Compound	Space group	System	Theory	Remark	Result	experiment
hafnium tantalum niobium carbide (HfTaNbC3)	P3m1	-	MACE-MPA-0 (machine-learned potential)	-	single-crystal elastic constant C44 229.0 GPa; Poisson's ratio from the Hill-averaged bulk and shear moduli 0.240; longitudinal wave speed cL in a polycrystal 7.242 km/s; transverse elastic wave velocity in the polycrystal 4.238 km/s; elastic-constant Debye temperature TD 617.4 K	-
rock-salt CaSe	Fm-3m	-	MACE-MPA-0 (machine-learned potential)	without LO-TO splitting	top zone-centre optical mode 157 cm-1	highest zone-centre phonon 168 cm⁻¹ (single crystal, infrared reflection)
niobium tungsten sulfide (NbWS4)	Cm	keeping the NbWSe4 lattice	rev-vdW-DF2	-	near-Fermi-level density of states (DOS, window half-width ≈ 0.2 eV) 0.417 states/eV per atom	-
Sr3Ru2O5Br2	I4/mmm	(001) plane strained biaxially by -1.5%	DFT (PBEsol)	-	near-Fermi-level density of states (DOS, window half-width ≈ 0.4 eV) 0.615 states/eV per atom; strain energy Es 3.200 meV atom⁻¹; avg. in-plane stress (+ = tension) -1.724 GPa	-
NbMoS4	Cm	-	r2SCAN+rVV10+SOC	-	near-Fermi-level density of states (DOS, window half-width ≈ 0.2 eV) 0.426 states/eV per atom	-
lead hafnium ruthenium oxide (Pb2HfRuO6)	I4/m	(110) plane strained biaxially by -1.2%	DFT (PBEsol)	-	near-Fermi-level density of states (DOS, window half-width ≈ 0.2 eV) 0.304 states/eV per atom; spin polarization P close to the Fermi level -79.72 %; maximum spin magnetic moment on a single atom 1.343 Bohr magnetons; strain energy Es 5.142 meV atom⁻¹; avg. in-plane stress (+ = tension) -5.165 GPa	-
CSi5	I-4m2	shear strain of +1.5% between the [100] and [001] directions	GFN1-xTB (tight binding)	-	computed band-gap energy 0.00 eV	-
epsilon-TaN	P-62m	(0001) plane strained biaxially by -3%	DFT (PBEsol)	-	a-axis length 5.029 angstrom; c-axis lattice parameter 2.947 angstrom; ρ 15.05 g/cm3; mean nearest-neighbor separation 2.045 angstrom; minimum distance from N to its nearest neighbors 2.002 angstrom; d_max from N to its first coordination shell 2.131 angstrom	unstrained TaN (ε, hexagonal, P-62m): a = 5.191, c = 2.906 Å, density 13800 kg/m³
magnesium zinc selenide (MgZnSe2)	P3m1	P3m1 ordering, 38% unlike pairs	HSE06@PBE	-	computed band-gap energy 2.81 eV	-
titanium vanadium carbide (TiVC2)	P4/mmm	-	r2SCAN meta-GGA	-	near-Fermi-level density of states (DOS, window half-width ≈ 0.2 eV) 0.418 states/eV per atom; mean carrier speed at the Fermi energy 4.505 10⁵ m/s	-
lithium scandium iron oxide (LiScFe2O4)	P4/mmm	P = 8 GPa	r2SCAN meta-GGA	-	near-Fermi-level density of states (DOS, window half-width ≈ 0.2 eV) 0.281 states/eV per atom; spin polarization P close to the Fermi level -53.80 %; maximum spin magnetic moment on a single atom 3.040 Bohr magnetons	-
In4PAsSb2	R3m	-	DFT (PBEsol)	-	Voigt–Reuss–Hill shear modulus 22.30 GPa; VRH Young's modulus 58.15 GPa; single-crystal elastic constant C11 82.26 GPa; single-crystal elastic constant C12 35.71 GPa; single-crystal elastic constant C13 29.29 GPa; single-crystal elastic constant C33 92.00 GPa	-
Ti2V2Si3Pd	Pm	under uniaxial strain of +2% in the [001] direction	MACE-MPA-0 (machine-learned potential)	-	volume per atom 14.7 Å^3/atom	-
barium zirconium tin oxide (Ba2ZrSnO6)	P4/mmm	at 8 GPa, starting from the Amm2 structure	DFT (PBEsol)	-	volume per atom 13.7 Å^3/atom	-
scandium tantalum boride (ScTaB2)	Pmn21	(010) plane strained biaxially by +1.5%	PET-OMat-S (machine-learned potential)	-	strain energy Es 7.660 meV atom⁻¹; avg. in-plane stress (+ = tension) 6.448 GPa	-
intermetallic CuAl3	Pm-3m	-	DFT (PBE)	doubtful	mean carrier speed at the Fermi energy 12.78 10⁵ m/s	-